Calculated properties

A neutral phosphorus vacancy in In₂GaPAs₂ (No. 156) (24-atom cell) was studied in DFT-LDA (remark: doubtful), where its net spin magnetic moment per cell equals 0.187 μB and its maximum spin magnetic moment on a single atom equals 0.034 μB.
L10 PdPt (110) (17.5 Å film) was studied in rev-vdW-DF2 (remark: doubtful: it includes the strain energy of another functional's geometry), where its surface formation energy equals 2.08 J m⁻².
Hafnium on the niobium site in TaNb₂CN₂ (No. 71) (10% Hf) was studied in RPBE, where its DOS within ~0.4 eV of EF equals 0.395 states/eV per atom.
Within r2SCAN meta-GGA, Hf₂CoNi₃Si₄ (No. 21) is found to have a lattice parameter a of 5.265 Å, a b lattice parameter of 9.584 Å, a c-axis lattice parameter of 5.270 Å, a calculated density of 8.796 g/cm³, a mean NN distance of 2.364 Å and an avg. distance from Hf to its 16 NNs of 2.954 Å.
K3RbCd4Cl12 (Im-3m) was studied in MACE-MPA-0 (machine-learned potential), where its highest zone-center phonon frequency of the computed cell equals 269.5 cm⁻¹.
Within DFT (PBE), SrBr₂ (No. 62) is found to have a formation energy per atom of -2.25 eV/atom. Measurements on SrBr2 (P4/n) find a formation enthalpy of -715.9 kJ/mol (298 K).
wolframite-type NiWO₄ was studied in DFT (PBEsol), where its magnetic moment per atom equals 0.33 μB per atom.
Ag₄Zn₂Si₂S₇O (No. 1) was studied in r2SCAN meta-GGA, where its mean S NN distance equals 2.139 Å.
scheelite-type SrMoO₄ (No. 88) was studied in HSE06@PBE, where its calculated energy band gap equals 5.53 eV.
Within r2SCAN meta-GGA, CsCl-type ZrRu is found to have a formation energy per atom of -0.73 eV/atom. Experimentally, it has a formation enthalpy of -137 kJ/mol (calorimetry).
Within PBE+D3(BJ), a neutral tin vacancy in SnPt₂Se₆ (No. 164) (36-atom cell, from the pure elements) is found to have an energy of formation of 3.26 eV.
ordered InGa₀.₅Al₀.₅Se₁.₅S₁.₅ (No. 1) was studied in r2SCAN meta-GGA, where its orientationally averaged effective hole mass (harmonic average) equals 0.695 m0 and its energy relative to the composition-weighted average of In₂GaAlSe₆ and In₂GaAlS₆ in their R3 forms equals 11.24 meV atom⁻¹.
Within DFT (PBEsol), NiNbO₄ (001) (No. 13) (9.9 Å film) is found to have an ionisation energy of 7.00 eV.
Within DFT (PBEsol), a (110) film of GaAs (about 8 Å thick, with Sb for the outermost As) is found to have a calculated energy band gap of 0.43 eV.
Within r2SCAN meta-GGA, Ag₂PdSn (112̄0) (No. 156) (9.2 Å film) (remark: doubtful: it includes the strain energy of another functional's geometry) is found to have a surface formation energy of 0.65 J m⁻².
Within PBE+D3(BJ), Ca3MgCl8 (C2/m) is found to have a mean high-frequency relative permittivity of 2.815 and a polarization-averaged long-wavelength refractive index of 1.678.
AlB₂N₃ (No. 36) was studied in DFT (PBEsol), where its avg. distance from B to its 4 NNs equals 1.587 Å.
Ge substituting for Sb in FeSb3 (Im-3) (1 in 24) was studied in DFT (PBE), where its lattice parameter a equals 9.160 Å, its mean distance between the dopant and its 2 nearest neighbours equals 2.331 Å and its volume change per atom equals -0.641 %.
Within PET-OMat-S+D3(BJ) (machine-learned potential), YScIn₂N₄ (No. 25) is found to have a formation energy per atom of -0.93 eV/atom.
B substituting for C in Li2CSe3 (P63/mcm) (25% B) was studied in r2SCAN meta-GGA, where its lattice parameter a equals 6.157 Å, its c-axis lattice parameter equals 6.948 Å, its mean distance between the dopant and its 3 nearest neighbours equals 1.952 Å and its volume change per atom equals 0.865 %.
In5As3Sb2 (R3m) was studied in MACE-MPA-0+D3(BJ) (machine-learned potential), where its bulk modulus equals 49 GPa.
HgAs₂O₆ (No. 162) was studied in DFT (PBE), where its formation energy per atom equals -1.00 eV/atom.
Within MACE-MPA-0+D3(BJ) (machine-learned potential), In4GaSb3As2 (Cm) is found to have a longitudinal sound speed in the polycrystalline material of 3.634 km s⁻¹, a vt (polycrystal) of 1.841 km s⁻¹ and an elastic-constant Debye temperature TD of 195.6 K.
Fe₂PtNi (No. 47) was studied in EAM (force field), where its lowest zone-center optical phonon frequency (negative if imaginary) equals 92.63 cm⁻¹.